| Formula | Symmetry | Case | Functional | Result | expt. |
|---|---|---|---|---|---|
| Ca1 Ga4 O7 | C2/c | +2.4% uniaxial deformation along [100] | r2SCAN50 | computed minimum direct band gap 7.853 eV | - |
| 2H-tungsten diselenide | P63/mmc | +1.12% shear, axes [1-100] and [11-20] | mTASK | hole eff. mass (directional harmonic avg.) 0.803 m₀; median ħω of optical transitions 4.771 eV | WSe2 (2H (Bernal-stacked) bilayer, P63/mmc): hole mass = 0.38 m_e (few layers, 2 layers, scanning SET compressibility) |